{"formula": "In2PSb", "sg": "P3m1", "case": "+1.5% strain along [0001], no Poisson relaxation", "xc": "SevenNet-l3i5 (machine-learned potential)", "remark": "without LO-TO splitting", "top zone-centre optical mode [1/cm]": 296}
{"formula": "CaAl2C2", "sg": "P2/m", "xc": "MACE-MPA-0 (machine-learned potential)", "remark": "without LO-TO splitting", "top zone-centre optical mode [1/cm]": 849}
{"formula": "LiBGeO4", "sg": "I-4", "case": "under biaxial strain of +2.4% in the (001) plane, other dimensions fixed", "xc": "DFT (PBEsol)", "remark": "without LO-TO splitting", "top zone-centre optical mode [1/cm]": 896}
{"formula": "Li2CdSnGa2", "sg": "R3m", "xc": "MACE-MPA-0 (machine-learned potential)", "remark": "without LO-TO splitting", "top zone-centre optical mode [1/cm]": 260}
{"formula": "Sc2BiAlO6", "sg": "R3", "xc": "MACE-MPA-0 (machine-learned potential)", "remark": "without LO-TO splitting", "top zone-centre optical mode [1/cm]": 644}
{"formula": "ZrPtGe", "sg": "F-43m", "xc": "SCAN", "remark": "without LO-TO splitting", "top zone-centre optical mode [1/cm]": 232}
{"formula": "alpha-CdSO4", "sg": "Pmn2_1", "case": "(001) in-plane biaxial strain of +1.5%", "xc": "PET-OMAD-S (machine-learned potential)", "remark": "without LO-TO splitting", "top zone-centre optical mode [1/cm]": 1098}
{"formula": "Pb2YTaF12", "sg": "C222", "xc": "PET-MAD-S 1.6 (machine-learned potential)", "remark": "without LO-TO splitting", "top zone-centre optical mode [1/cm]": 620}
{"formula": "HfMg", "sg": "Cmcm", "xc": "PET-OMAD-S (machine-learned potential)", "remark": "without LO-TO splitting", "top zone-centre optical mode [1/cm]": 309}
{"formula": "CdZnS2", "sg": "P3m1", "case": "in the unit cell of CdZnSe2", "xc": "PET-MAD-S 1.6 (machine-learned potential)", "remark": "without LO-TO splitting", "top zone-centre optical mode [1/cm]": 267}
{"formula": "A15 Ti3Au", "case": "(001) in-plane biaxial strain of +1.6%", "xc": "DFT (r2SCAN)", "remark": "without LO-TO splitting", "top zone-centre optical mode [1/cm]": 312}
{"formula": "TiAl", "sg": "P-6m2", "xc": "EAM (force field)", "remark": "without LO-TO splitting", "top zone-centre optical mode [1/cm]": 278}
{"formula": "In3GaSe2S2", "sg": "P3m1", "case": "at p = 6 GPa", "xc": "PET-MAD-S 1.6+D3(BJ) (machine-learned potential)", "remark": "without LO-TO splitting", "top zone-centre optical mode [1/cm]": 327}
{"formula": "VCoSi", "sg": "F-43m", "xc": "AM05", "remark": "without LO-TO splitting", "top zone-centre optical mode [1/cm]": 382}
{"formula": "SiGe5", "sg": "I-4m2", "case": "at p = 1.5 GPa", "xc": "DFT (PBEsol)", "remark": "without LO-TO splitting", "top zone-centre optical mode [1/cm]": 401}
{"formula": "rock-salt MoN", "xc": "DFT (PBEsol)", "remark": "without LO-TO splitting", "top zone-centre optical mode [1/cm]": 194}
{"formula": "YAlN2", "sg": "P4/mmm", "xc": "rVV10", "remark": "without LO-TO splitting", "top zone-centre optical mode [1/cm]": 587}
{"formula": "Be2Ge", "sg": "Fm-3m", "case": "under biaxial strain of +2.25% in the (110) plane, other dimensions fixed", "xc": "DFT (PBEsol)", "remark": "without LO-TO splitting", "top zone-centre optical mode [1/cm]": 369}
{"formula": "Ge-II", "xc": "GFN1-xTB (tight binding)", "remark": "without LO-TO splitting", "top zone-centre optical mode [1/cm]": 81, "expt.": "Ge (diamond type, Fd-3m): highest zone-centre phonon = 301 cm⁻¹ (Raman scattering)"}
{"formula": "MgHgO2", "sg": "P3m1", "xc": "MACE-MPA-0 (machine-learned potential)", "remark": "without LO-TO splitting", "top zone-centre optical mode [1/cm]": 569}
{"formula": "CoZn", "sg": "P-6m2", "case": "(0001) in-plane biaxial strain of +0.75%", "xc": "DFT (PBEsol)", "remark": "without LO-TO splitting", "top zone-centre optical mode [1/cm]": 287}
{"formula": "ScGaN2", "sg": "P4/mmm", "xc": "SevenNet-0 (machine-learned potential)", "remark": "without LO-TO splitting", "top zone-centre optical mode [1/cm]": 591}
{"formula": "TaWGe2Si2", "sg": "Cm", "xc": "PET-OMAD-S (machine-learned potential)", "remark": "without LO-TO splitting", "top zone-centre optical mode [1/cm]": 358}
{"formula": "BaTiO3", "sg": "Amm2", "case": "(100) in-plane biaxial strain of +2.4%", "xc": "rigid-ion Morse (force field)", "remark": "doubtful; without LO-TO splitting", "top zone-centre optical mode [1/cm]": 646, "expt.": "unstrained BaTiO3 (Amm2): highest zone-centre phonon = 532 cm⁻¹ (Raman scattering)"}